epsilon-NbN (P63/mmc): theory against experiment

Lattice constant c: calculated: r²SCAN 11.18 Å | measured: 11.27 Å (hexagonal epsilon); 11.25 Å (hexagonal epsilon, powder, 300 K, synchrotron angle-dispersive XRD refinement)
Lattice constant a: calculated: r²SCAN 2.991 Å | measured: 2.958 Å (ε, hexagonal); 2.952 Å (ε (NbN I), hexagonal, X-ray powder diffraction)